ordered Zr0.75Hf0.25O2 (R-3m), at 10 GPa / PET-OMat-S (machine-learned potential) / volume per atom: 10.7 Å^3/atom
Janus SnSSe, +1.2% uniaxial strain along [11-20] / PBE+D3 / volume per atom: 25.1 Å^3/atom
Hf3Zr2N5 (R-3m) / GGA-PBE / volume per atom: 11.8 Å^3/atom
ordered Hf0.25Ti0.75N (Cmmm) / GGA-PBEsol / volume per atom: 9.9 Å^3/atom
MoSnS4 (Cmmm), at 3 GPa / GGA-PBEsol / volume per atom: 20.1 Å^3/atom
BaB2ZrO6 (R-3) / PET-OMAD-S+D3(BJ) (machine-learned potential) / volume per atom: 12.7 Å^3/atom [experiment: BaB2ZrO6 (R3c): volume 13.07 Å³/atom (diffraction)]
In2GaAl3As6 (Cm) / DFT-LDA / volume per atom: 24.1 Å^3/atom
L12 PdPt3 / DFT-LDA / volume per atom: 14.6 Å^3/atom
In2Ga3P5 (R3m), at 6 GPa / GGA-PBEsol / volume per atom: 20.7 Å^3/atom
Pb6S5Se (C2/m), +3% biaxial strain in the (001) plane / GGA-PBEsol / volume per atom: 27.0 Å^3/atom
Zr2TiMoN4 (I-4m2) / GGA-PBEsol / volume per atom: 10.7 Å^3/atom
LaHf2TaO8 (I-4) / GGA-PBEsol / volume per atom: 12.1 Å^3/atom
Ti6Fe16Sn7 (Fm-3m) / GGA-PBE / volume per atom: 16.1 Å^3/atom
ordered In0.5GaAl0.5O3 (Cm) / GGA-PBEsol / volume per atom: 11.2 Å^3/atom
Pd3PtGe2Si2 (Pm) / MACE-MPA-0 (machine-learned potential) / volume per atom: 15.7 Å^3/atom
L12 MnPt3 (Pm-3m) / TPSS / volume per atom: 14.9 Å^3/atom [experiment: volume 14.80 Å³/atom (diffraction)]
Mo2TiS6 (C2/m) / DFT-LDA / volume per atom: 16.7 Å^3/atom
CuSn4 (Ccce) / MACE-MPA-0 (machine-learned potential) / volume per atom: 24.6 Å^3/atom
LuGaO3 (P6_3/mmc) / rSCAN / volume per atom: 12.0 Å^3/atom
Fe (Fm-3m) / DFT-LDA / volume per atom: 9.7 Å^3/atom [experiment: Fe (Im-3m): volume 11.78 Å³/atom (diffraction)]
alpha-MoSi2 (I4/mmm), +1.2% uniaxial strain along [001] / PET-MAD-S 1.6 (machine-learned potential) / volume per atom: 13.4 Å^3/atom [experiment: unstrained MoSi2 (I4/mmm): volume 13.42 Å³/atom (diffraction)]
Pb2ZrHfO6 (Amm2) / GGA-PBEsol / volume per atom: 14.3 Å^3/atom
elpasolite Cs2AgInCl6, at 1 GPa / revPBE / volume per atom: 30.8 Å^3/atom [experiment: Cs2AgInCl6 (Fm-3m) at ambient pressure: volume 28.68 Å³/atom (213 K, diffraction)]
InAuCu (Imma) / GGA-PBE / volume per atom: 18.2 Å^3/atom
hexagonal Ni2In (P63/mmc), at 10 GPa / revPBE / volume per atom: 13.8 Å^3/atom [experiment: Ni2In (P63/mmc) at ambient pressure: volume 12.97 Å³/atom (diffraction)]
MgBi2SnO6 (Cm) / MACE-MPA-0 (machine-learned potential) / volume per atom: 14.4 Å^3/atom
AlScGaN3 (P3m1) / GGA-PBE / volume per atom: 9.9 Å^3/atom
B1 ZrN / SCAN / volume per atom: 12.0 Å^3/atom [experiment: volume 11.99 Å³/atom (diffraction)]
ordered Na2S0.5Se0.5 (Amm2) / GGA-PBE / volume per atom: 22.2 Å^3/atom
ordered In0.6Al0.4P (R3m) / GGA-PBE / volume per atom: 24.1 Å^3/atom
Cd5HgSe6 (P-3m1), at 2 GPa / GGA-PBEsol / volume per atom: 21.8 Å^3/atom
6R-CaSi2 (R-3m) / GGA-PBEsol / volume per atom: 21.4 Å^3/atom [experiment: CaSi2 (P-3m1): volume 22.25 Å³/atom (diffraction)]